Calculated properties

PET-OMAD-S+D3(BJ) (machine-learned potential) run on Al2Ga3InN6 (space group Cm, monoclinic) finished: atomic volume = 11 Å³/atom
PBEsol run on Cu2LiF5 (space group Cmcm, orthorhombic), -1.2% strain applied along the [001] axis finished: atomic volume = 12 Å³/atom
PBEsol run on NbZrHf2N4 (space group Cmmm, orthorhombic), -3% strain applied along the [001] axis finished: mean density of states in a window of roughly ±0.2 eV centred on EF = 0.343 states/eV per atom, E_strained − E_unstrained = 12.09 meV atom⁻¹, axial stress under uniaxial loading (tensile positive) = -11.65 GPa
PBE run on InTi (space group P4/mmm, tetragonal), +0.75% strain applied along the [100] axis finished: computed energy band gap = 0.0 eV
MACE-MPA-0 (machine-learned potential) run on K3As5O9 (space group P31m, trigonal) finished: atomic volume = 21 Å³/atom
PET-MAD-S 1.6 (machine-learned potential) run on 2H delafossite copper indium oxide, +1.6% biaxial strain parallel to (11-20) finished: atomic volume = 14 Å³/atom; vs measured: unstrained CuInO2 (R-3m): volume = 13.60 Å³/atom (diffraction)
PBEsol run on Al4ZnMgO8 (space group F-43m, cubic) finished: Hill-averaged Poisson ratio = 0.280, longitudinal sound speed in the polycrystalline material = 9.043 km/s, vt (polycrystal) = 4.996 km/s, Debye temperature derived from elastic moduli = 782.7 K
SCAN run on ScGe2SbS5 (space group P3m1) finished: directional harmonic mean hole mass ⟨1/mh*⟩⁻¹ = 0.809 m_e
PBE run on Al2NiRh (space group P4/mmm, tetragonal) finished: atomic volume = 13 Å³/atom
PBEsol run on NbTaO5 (space group I4mm, tetragonal) finished: E_form = -2.7 eV per atom
MACE-MPA-0+D3(BJ) (machine-learned potential) run on ordered Sn0.2Si0.8C (space group P3m1, trigonal), +1% biaxial strain parallel to (11-20) finished: E_strained − E_unstrained = 3.138 meV atom⁻¹, average in-plane stress (tensile positive) = 4.355 GPa
revPBE run on hexagonal WC (space group P-6m2) finished: atomic volume = 11 Å³/atom; vs measured: volume = 10.38 Å³/atom (diffraction)
MACE-MPA-0 (machine-learned potential) run on Sn2AgCu5 (space group Pmm2, orthorhombic) finished: lowest optical-branch frequency at the BZ center (negative for an imaginary mode) = 76.59 cm⁻¹
PBEsol run on Cr2AgK3O8 (space group P-3m1, trigonal) (remark: without LO-TO splitting) finished: top zone-centre optical mode = 980 cm⁻¹
rev-vdW-DF2 run on chromium disulfide (space group P-3m1, trigonal), +1.2% strain applied along the [1-100] axis finished: magnetic moment per atom = 0.7 μ_B/atom
PBE run on AuIn2Sb (space group F-43m, cubic), cell parameters taken from Li2AuSb finished: mean density of states in a window of roughly ±0.2 eV centred on EF = 0.431 states/eV per atom, ⟨vF⟩ = 9.294 10⁵ m/s
PET-OMAD-S (machine-learned potential) run on Al5Ta3 (space group P4/mmm, tetragonal) finished: E_form = -0.2 eV per atom
r2SCAN run on Zr2TiO6 (space group I4/mmm) finished: a-axis lattice constant = 3.537 Å, lattice constant c = 15.02 Å, D_calc = 5.767 g/cc, nearest-neighbor distance averaged over all atoms = 2.156 Å
PBEsol run on Ga2NiTa (space group I4/mmm, tetragonal), cell parameters taken from TaNiAl2 finished: magnetic moment per atom = 0.0 μ_B/atom
PBE run on NbWAl10 (space group P312), +3% biaxial strain in the (0001) plane finished: mean density of states in a window of roughly ±0.4 eV centred on EF = 0.322 states/eV per atom, E_strained − E_unstrained = 19.42 meV atom⁻¹, average in-plane stress (tensile positive) = 6.091 GPa
SevenNet-l3i5 (machine-learned potential) run on gamma-titanium monohydride (space group P42/mmc, tetragonal) finished: atomic volume = 10 Å³/atom
PET-OMat-S (machine-learned potential) run on ordered HgS0.5Se0.5 (space group P3m1, trigonal) finished: atomic volume = 29 Å³/atom
r2SCAN run on aluminium orthophosphate (space group I-4, tetragonal), -2% biaxial strain parallel to (001) finished: atomic volume = 15 Å³/atom; vs measured: unstrained AlPO4 (I-4): volume = 12.94 Å³/atom (diffraction)
r²SCAN+rVV10 run on Na6ZnGe2 (space group C2/m), on the lattice of Na6ZnSn2 finished: mean density of states in a window of roughly ±0.2 eV centred on EF = 0.051 states/eV per atom